First-principles data

Task: estimate the HSE06 result for the (11-20) surface of wurtzite MgS [P63mc] (14.1 Å film).
Answer: ionization energy 7.18 eV

Q: What does PBEsol give for Ti2Rh [I4/mmm]?
A: The atomic volume is 14.9 Å^3/atom.

Q: What does HSE06 give for a neutral C vacancy in Ge5Si2C [Cm] (32-atom cell, from the pure elements) (remark: doubtful: it includes the strain energy of another functional's geometry)?
A: The ΔE_f is -0.53 eV.

Task: estimate the r²SCAN+SOC result for ordered Hf0.5Zr0.5Ag(110) surface [No. 99] (9.7 Å thick film).
Answer: DOS near E_F (about ±0.2 eV) 0.665 states/eV per atom

Q: What does PBEsol give for half-Heusler BiCePt(110) surface (9.6 Å thick film)?
A: The work function is 3.35 eV.

Q: What does vdW-DF-cx give for C substituting for O (5-fold site) in YAlO3 [Pnma] (1 in 24)?
A: The total magnetization of the cell is 2 μ_B and the highest spin magnetic moment among all atomic sites is 0.722 μ_B.

In the lab, Sr0.5Ba0.5Nb2O6 (tetragonal tungsten bronze, P4bm) shows a band gap of 3.26 eV (ceramic, spectroscopic ellipsometry).
Task: estimate the HSE06 result for BaSrNb4O12 [P2/m].
Answer: calculated bandgap energy 4.11 eV

Q: What does r²SCAN+D3(BJ) give for a neutral missing indium atom (next to 2 As and 2 P) in As2In5N2P [No. 44] (30-atom supercell)?
A: The DOS near E_F (about ±0.4 eV) is 0.269 states/eV per atom.

Q: What does r²SCAN give for a gallium-for-silicon substitution (site 4 of 4) in Ge3Si2Sn [No. 6] (doped with 12.5% gallium)?
A: The lattice parameter a is 7.083 Å, the b-axis length is 4.011 Å, the c lattice constant is 9.976 Å, the average bond length at the dopant site (4 nearest neighbors) is 2.452 Å and the lattice volume change on a per-atom basis is 0.388 %.

Q: What does HSE06 give for a nitrogen-for-oxygen substitution (site 4 of 7) in Mg4O7Zn3 [No. 44] (doped with 14.3% nitrogen) (remark: doubtful: a hybrid seldom loses a moment, so this one has probably kept a false state from its start)?
A: The calculated largest energy gap near the Fermi level is 2.706 eV, the calculated occupied-unoccupied gap is 0.000 eV, the total magnetization of the cell is 0.000 μ_B and the highest spin magnetic moment among all atomic sites is 0.000 μ_B.

Q: What does HSE06 give for a gold-for-lead substitution (site 3 of 3) in Hf2O9Pb3Sn [No. 156] (substitution level 1/9)?
A: The calculated occupied-unoccupied gap is 2.102 eV, the total magnetization of the cell is 1 μ_B and the highest spin magnetic moment among all atomic sites is 0.417 μ_B.

Q: What does LDA give for Ga substituting for Zn in chalcopyrite ZnSiAs2 [I-42d] (1 in 8) (remark: doubtful: it includes the strain energy of another functional's geometry)?
A: The ΔE_sub is 0.65 eV.

Q: What does r²SCAN+SOC give for AlTa2(101) surface [No. 140] (5.9 Å thick film)?
A: The surface energy γ is 2.55 J m⁻².

Experimentally, AuTi (Pmma) has an ordered moment of 0.15 μB (orthorhombic Pmma, for Ti, neutron diffraction).
Task: estimate the PBEsol+SOC result for B19 AuTi [No. 51].
Answer: DOS near E_F (about ±0.2 eV) 0.907 states/eV per atom, highest spin magnetic moment among all atomic sites 0.679 μ_B and magnitude of the largest atomic orbital magnetic moment 0.009 μ_B

Q: What does HSE06 give for Cd2In2O5(11-20) surface [No. 160] (3.5 Å thick film)?
A: The electron affinity is 4.34 eV.

Task: estimate the OFR2 result for a lead-for-titanium substitution in A15 PtTi3 (substitution level 1/24).
Answer: DOS near E_F (about ±0.4 eV) 1.148 states/eV per atom

Task: estimate the MS1 result for Sc8Y(110) surface [No. 139] (13.8 Å thick film).
Answer: calculated bandgap energy 0.00 eV

Q: What does HSE06 give for an antimony-for-nitrogen substitution (site 2 of 2) in β-germanium(IV) nitride (substitution level 1/16)?
A: The calculated largest energy gap near the Fermi level is 1.061 eV.

Task: estimate the LDA result for Cd2OSe(100) surface [No. 36] (9.3 Å thick film).
Answer: ionization energy 5.57 eV

Q: What does rMS-RPBEl give for an arsenic-for-antimony substitution in Pd6SbSc [No. 123] (substitution level 1/4)?
A: The DOS near E_F (about ±0.4 eV) is 0.474 states/eV per atom.

Task: estimate the PBEsol result for a (100) film of Na2Tl3Br5 (about 13 Å thick (on the ordered crystal's own axes)).
Answer: lattice parameter a 4.445 Å, b-axis length 11.18 Å, average nearest-neighbor distance 2.970 Å and height difference Δz between the highest and lowest atoms 11.37 Å

Q: What does r²SCAN+SOC give for PtRu6Ta5(010) surface [No. 71] (10.2 Å thick film)?
A: The work function is 4.05 eV.

Q: What does HSE06 give for the (001) surface of Ti5Nb2 [C2/c] (13.4 Å film)?
A: The calculated bandgap energy is 0.00 eV.

Q: What does r²SCAN+rVV10 give for Co2La6Pd(11-20) surface [No. 162] (13.9 Å thick film)?
A: The DOS near E_F (about ±0.2 eV) is 1.048 states/eV per atom.

Q: What does PBEsol give for a lanthanum-for-barium substitution in AuBa6Pt2 [No. 162] (substitution level 1/18)?
A: The DOS near E_F (about ±0.4 eV) is 0.683 states/eV per atom.

Q: What does rVV10 give for KOsOBr4 [C2/m]?
A: The DOS near E_F (about ±0.2 eV) is 0.840 states/eV per atom, the DOS spin polarization near E_F is -22.56 % and the highest spin magnetic moment among all atomic sites is 0.240 μ_B.

Q: What does r²SCAN+rVV10 give for a manganese-for-platinum substitution in NaO4Pt3 [No. 223] (substitution level 1/12)?
A: The DOS near E_F (about ±0.4 eV) is 0.156 states/eV per atom, the DOS spin polarization near E_F is 25.30 %, the total magnetization of the cell is 3.568 μ_B and the highest spin magnetic moment among all atomic sites is 3.252 μ_B.

Task: estimate the r²SCAN+D3(BJ) result for NaAg2InCl6 [R3].
Answer: formation enthalpy -1.27 eV per atom

Task: estimate the PBEsol+DMFT result for a carbon-for-oxygen substitution (6-fold site) in Cu2O3Sr [No. 65] (doped with 16.7% carbon).
Answer: maximum long-time d-shell magnetic moment in the paramagnetic phase 0.495 μ_B and largest instantaneous d-shell moment m_inst 0.905 μ_B

Q: What does HISS give for a neutral Y vacancy (next to 2 Ga, 6 Rh and 6 Y) in Y6Rh5Ga [C2/m] (24-atom cell)?
A: The DOS near E_F (about ±0.4 eV) is 0.468 states/eV per atom.

Q: What does HSE06+D3 give for a two-dimensional structure of I2S2Ti [No. 2] (2L)?
A: The ionization energy is 6.40 eV.

Task: estimate the r²SCAN result for As2B5InN4 [No. 8].
Answer: lattice parameter a 9.994 Å, b-axis length 3.012 Å and c lattice constant 8.760 Å